First-principles data

According to PBE, the tetragonal IrBa2 (110) surface (space group No. 136) has a surface energy γ of 0.33 J m-2. According to r2SCAN+rVV10, trigonal SnLiS2 (space group No. 164) has a net magnetic moment μ of 0.00 μB/atom. According to our DFT code (PBEsol), Al2O3: α-Al2O3 with 1 Hf, 2 O and 1 H added, and 1 Al removed, in charge state +2, structure 66a205 has an energy relative to the starting structure of -0.57 eV. According to r2SCAN, the trigonal ThLi2N2 (01-13) surface (space group No. 164) has a surface energy γ of 0.98 J m-2. At the r2SCAN level, hexagonal TaScN2 (space group No. 194) shows a bulk modulus of 293 GPa. When AlOs (Pm-3m) is measured, the formation enthalpy is -77 kJ/mol, or -0.399 eV/atom (powder, direct synthesis calorimetry). According to PBE, tetragonal AlOs (space group No. 129) has a formation energy from the elements of -0.16 eV per atom. According to r2SCAN, hexagonal Ru2B3 (space group No. 194) has a net magnetic moment μ of 0.00 μB/atom. At the r2SCAN level, rhombohedral ZrThO4 (space group No. 166) shows a formation energy from the elements of -3.86 eV per atom. At the VASP (PBEsol with hybrid band edges) level, WS2, doped with 10^20.7 cm⁻³ Nb, grown at 800 °C with anion share 0.7 shows a log10 of the hole concentration in cm⁻³ of 20.70, a log₁₀(solubility/cm⁻³) of 20.36 and a dopant supersaturation of 0.336 eV. At the VASP (PBE, rigid bands) level, the H/Si2Ge4/H stack (1.5% compressive strain, 8e12 holes/cm²) shows a Stark shift of the band gap of -182 meV. At the PBE level, the tantalum Σ5(310) tilt boundary with beryllium and silicon impurities shows an excess energy per unit grain boundary area of -0.729 J m-2, an embrittling potency of -1.02 eV per solute, a segregation energy of the least favorably bound solute of -2.31 eV and a grain boundary expansion of 0.678 Å. According to r2SCAN, La2O2Te (space group I4/mmm) has a formation energy from the elements of -3.30 eV per atom.